## In₂GaAlP₄ (Cm, #8), biaxial ε∥ = -1.2%, (100) plane
DFT-r2SCAN results
remark: without LO-TO splitting
highest optical phonon frequency at Γ: 429 1/cm

## NaCl-type NaBr
DFT (LDA) results
remark: without LO-TO splitting
highest optical phonon frequency at Γ: 153 1/cm
experimental value: NaBr (Fm-3m): highest zone-centre phonon 135 cm⁻¹ (film, far-infrared transmission)

## Mg₂Pd₂Al (Immm, #71), +1.5% strain along [001], no Poisson relaxation
DFT-PBEsol results
remark: without LO-TO splitting
highest optical phonon frequency at Γ: 373 1/cm

## B20 RuGe
WC results
remark: without LO-TO splitting
highest optical phonon frequency at Γ: 303 1/cm

## Hf₂ZnN (P6₃/mmc, #194)
DFT-r2SCAN results
remark: without LO-TO splitting
highest optical phonon frequency at Γ: 542 1/cm

## scheelite-type BaWO₄ (I4₁/a, #88), [110], [001] shear strain component = +3.6%
DFT-r2SCAN results
remark: without LO-TO splitting
highest optical phonon frequency at Γ: 938 1/cm
experimental value: unstrained BaWO4 (scheelite, I41/a): highest zone-centre phonon 926 cm⁻¹ (single crystal, 300 K, Raman scattering)

## Rb₂KAu₃Bi₂ (R3̄m, #166)
MACE-MPA-0 (machine-learned potential) results
remark: without LO-TO splitting
highest optical phonon frequency at Γ: 153 1/cm

## MnFe₂Si (Fm3̄m, #225), +1.5% strain along [001], no Poisson relaxation
PET-OMat-S (machine-learned potential) results
remark: without LO-TO splitting
highest optical phonon frequency at Γ: 329 1/cm

## Na₂PtS₂ (Immm, #71)
DFT-PBEsol results
remark: without LO-TO splitting
highest optical phonon frequency at Γ: 354 1/cm

## PbMgC2O6 (R-3), on the lattice of BaMgC2O6
DFT-HSE06 results
remark: without LO-TO splitting
highest optical phonon frequency at Γ: 1451 1/cm

## Mo₇Al (Cmmm, #65)
DFT-PBEsol results
remark: without LO-TO splitting
highest optical phonon frequency at Γ: 361 1/cm

## AlB₃As₄ (R3m, #160), under an applied pressure of 20 GPa
GFN1-xTB (tight binding) results
remark: without LO-TO splitting
highest optical phonon frequency at Γ: 779 1/cm

## Rh₂Ni₃ (Immm, #71)
DFT-PBEsol results
remark: without LO-TO splitting
highest optical phonon frequency at Γ: 261 1/cm

## VFe2Si (Fm-3m), at 7.5 GPa
DFT-r2SCAN results
remark: without LO-TO splitting
highest optical phonon frequency at Γ: 380 1/cm

## L12 Ni₃Fe (Pm3̄m, #221), +2.4% biaxial (001) strain at constant perpendicular cell length
DFT-PBEsol results
remark: without LO-TO splitting
highest optical phonon frequency at Γ: 262 1/cm

## Y₂PtZn (P4/mmm, #123)
MACE-MPA-0 (machine-learned potential) results
remark: without LO-TO splitting
highest optical phonon frequency at Γ: 147 1/cm

## HfSn₂Se₆ (C2/m, #12), keeping the TiSn₂Se₆ lattice
r2SCAN+rVV10 results
remark: without LO-TO splitting
highest optical phonon frequency at Γ: 249 1/cm

## Mg₂Zn₃Al (R3̄m, #166), biaxial ε∥ = -0.8%, (0001) plane
DFT-r2SCAN results
remark: without LO-TO splitting
highest optical phonon frequency at Γ: 352 1/cm

## In4NP2Bi (Pmm2)
DFT-HSE06 results
remark: doubtful: differences from other cells or methods may come from unequal k-meshes, smearings or other settings; without LO-TO splitting
highest optical phonon frequency at Γ: 400 1/cm

## ClF (P2₁/c, #14), under an applied pressure of 6 GPa
PET-OMat-S+D3(BJ) (machine-learned potential) results
remark: without LO-TO splitting
highest optical phonon frequency at Γ: 645 1/cm

## TaNb₂Sb₃ (Imm2, #44)
DFT-PBEsol results
remark: without LO-TO splitting
highest optical phonon frequency at Γ: 244 1/cm

## InAl₃N₃As (R3m, #160), biaxial ε∥ = -0.75%, (0001) plane
DFT-PBEsol results
remark: doubtful: the k-mesh, or the interpolation on it, may be too coarse; without LO-TO splitting
highest optical phonon frequency at Γ: 751 1/cm

## InAl3N2As2 (P3m1), +3.6% shear strain between [1-100] and [11-20]
DFT-r2SCAN results
remark: without LO-TO splitting
highest optical phonon frequency at Γ: 690 1/cm

## Mg₂Si (Fm3̄m, #225), biaxial ε∥ = +3%, (110) plane
DFT-PBEsol results
remark: without LO-TO splitting
highest optical phonon frequency at Γ: 277 1/cm
experimental value: unstrained Mg2Si (Fm-3m): highest zone-centre phonon 267 cm⁻¹ (at 300 K)

## RbCd₄P₂Bi (R3̄m, #166)
DFT-r2SCAN results
remark: without LO-TO splitting
highest optical phonon frequency at Γ: 263 1/cm

## SnTi2S2Se4 (C2)
rVV10 results
remark: without LO-TO splitting
highest optical phonon frequency at Γ: 325 1/cm

## MgRh₂PdB (P4/mmm, #123)
DFT-PBEsol results
remark: without LO-TO splitting
highest optical phonon frequency at Γ: 564 1/cm

## LiFeF₆ (R3̄, #148), [0001], [112̄0] shear strain component = +5.4%
DFT-HSE06 results
remark: without LO-TO splitting
highest optical phonon frequency at Γ: 685 1/cm

## HgCd4STe4 (R3m)
GAM results
remark: without LO-TO splitting
highest optical phonon frequency at Γ: 234 1/cm

## kesterite Ag₂ZnSiS₄, +1.6% strain along [110], no Poisson relaxation
DFT-PBEsol results
remark: without LO-TO splitting
highest optical phonon frequency at Γ: 479 1/cm

## PtAsO₂F₆ (Cmmm, #65)
HSE06+D3(BJ) results
remark: without LO-TO splitting
highest optical phonon frequency at Γ: 1125 1/cm

## KCoTe₂ (R3m, #160)
DFT-PBEsol results
remark: without LO-TO splitting
highest optical phonon frequency at Γ: 233 1/cm